First-principles data

Al1 Pt4 Sc2 Si1 (Amm2), zinc atom occupying a platinum lattice site (next to 2 Al, 4 Pt, 4 Sc and 1 Si), 1-in-24 replacement
functional: r2SCAN
DOS near E_F (about ±0.4 eV): 0.297 states/eV per atom

Co1 Fe3 Ni2 Pt2 (Pmmm), aluminum atom occupying an iron lattice site (next to 4 Fe, 4 Ni and 4 Pt), 1-in-12 replacement
functional: PBEsol
DOS near E_F (about ±0.4 eV): 0.838 states/eV per atom
DOS spin polarization near E_F: -38.03 %
total magnetic moment per cell: 44.82 Bohr magnetons
maximum local spin moment: 2.854 Bohr magnetons

Fe4CoPt (P2/m)
functional: mBEEF
DOS near E_F (about ±0.4 eV): 0.615 states/eV per atom
DOS spin polarization near E_F: -55.85 %
maximum local spin moment: 2.940 Bohr magnetons

rhombohedral Y2Fe17N3, neutral vacancy on the iron sublattice (site 3 of 4), supercell size: 44 atoms
functional: r2SCAN+rVV10
DOS near E_F (about ±0.4 eV): 0.518 states/eV per atom
DOS spin polarization near E_F: -25.59 %
total magnetic moment per cell: 86.24 Bohr magnetons
maximum local spin moment: 3.019 Bohr magnetons

Ba1 Ga2 Pt2 (I4/mmm)
functional: SG4
DOS near E_F (about ±0.4 eV): 0.545 states/eV per atom

RuO2 (ruthenium(IV) oxide) (P4_2/mnm), cobalt atom occupying a ruthenium lattice site, doped with 12.5% cobalt
functional: OFR2
DOS near E_F (about ±0.4 eV): 0.625 states/eV per atom

Cu1 Rh2 Sr3 (R-3c), neutral vacancy on the copper sublattice, supercell size: 24 atoms
functional: PBEsol
DOS near E_F (about ±0.4 eV): 0.674 states/eV per atom

Hf3Ta2NbN6 (P3m1), neutral Hf vacancy (site 2 of 3), 48-atom cell
functional: HSE06
DOS near E_F (about ±0.4 eV): 0.221 states/eV per atom

Co1 La1 (P6_3/mmc)
functional: PBEsol
DOS near E_F (about ±0.4 eV): 0.828 states/eV per atom
DOS spin polarization near E_F: -4.76 %
maximum local spin moment: 0.703 Bohr magnetons

6R-tantalum(IV) sulfide (R3m), iodine atom occupying a sulfur lattice site (site 1 of 4), doped with 2.78% iodine
functional: rVV10
remark: doubtful: the cells may differ in a second way, such as a distortion that only some of them made, so their differences needn't come from the stated change
DOS near E_F (about ±0.4 eV): 0.503 states/eV per atom

Au2 Pb1 Y2 (P4_2/mnm), (100) surface plane, slab thickness = 15.9 Å
functional: PBEsol
DOS near E_F (about ±0.4 eV): 0.582 states/eV per atom

Al1 Cu1 Ni1 (I4mm), neutral vacancy on the copper sublattice, supercell size: 27 atoms
functional: r2SCAN
DOS near E_F (about ±0.4 eV): 0.463 states/eV per atom

Hf2TiS2Se4 (P-3m1), V substituting for Hf, 1 in 8
functional: r2SCAN
DOS near E_F (about ±0.4 eV): 0.259 states/eV per atom
DOS spin polarization near E_F: 26.53 %
total magnetic moment per cell: 1.232 Bohr magnetons
maximum local spin moment: 1.511 Bohr magnetons

Ta2Sn2S7Se (P3m1), P substituting for S (site 1 of 7), 1 in 28
functional: r2SCAN+D3(BJ)
DOS near E_F (about ±0.4 eV): 0.325 states/eV per atom

Ga2 Y1 Zn6 (P4/mmm)
functional: AM05
DOS near E_F (about ±0.4 eV): 0.250 states/eV per atom

Al3 Mo1 Nb12 (Pmmm)
functional: PBEsol
DOS near E_F (about ±0.4 eV): 0.993 states/eV per atom

C49 titanium disilicide (Cmcm), silver atom occupying a silicon lattice site (12-fold site), 1-in-20 replacement
functional: PBEsol
DOS near E_F (about ±0.4 eV): 0.322 states/eV per atom

gray tin (tin), substitutional lutetium, doped with 12.5% lutetium
functional: HISS
DOS near E_F (about ±0.4 eV): 0.637 states/eV per atom

Cu3 Sr5 (Fmmm), gold atom occupying a copper lattice site (site 3 of 3), 1-in-12 replacement
functional: BEEF-vdW
DOS near E_F (about ±0.4 eV): 0.705 states/eV per atom

CrCo2Ga (P4/mmm), neutral Cr vacancy, 32-atom cell
functional: HSE06
DOS near E_F (about ±0.4 eV): 0.477 states/eV per atom

L12 Fe3Pt (Pm-3m)
functional: HISS
DOS near E_F (about ±0.4 eV): 0.634 states/eV per atom
DOS spin polarization near E_F: -72.24 %
maximum local spin moment: 3.343 Bohr magnetons
lab value: ordered moment 2.7 μB (for Fe)

Cu2 Sc1 Si2 (I4/mmm), titanium atom occupying a scandium lattice site, 1-in-5 replacement
functional: r2SCAN
DOS near E_F (about ±0.4 eV): 0.250 states/eV per atom

Ca3 In12 Mg1 (P4/mmm), neutral vacancy on the calcium sublattice (site 1 of 2), supercell size: 32 atoms
functional: r2SCAN-L
DOS near E_F (about ±0.4 eV): 0.505 states/eV per atom

Ga1 Ge1 Mn1 (P4/nmm), zirconium atom occupying a manganese lattice site, doped with 25% zirconium
functional: optB86b-vdW
DOS near E_F (about ±0.4 eV): 0.568 states/eV per atom
DOS spin polarization near E_F: 5.79 %
total magnetic moment per cell: 7.591 Bohr magnetons
maximum local spin moment: 2.689 Bohr magnetons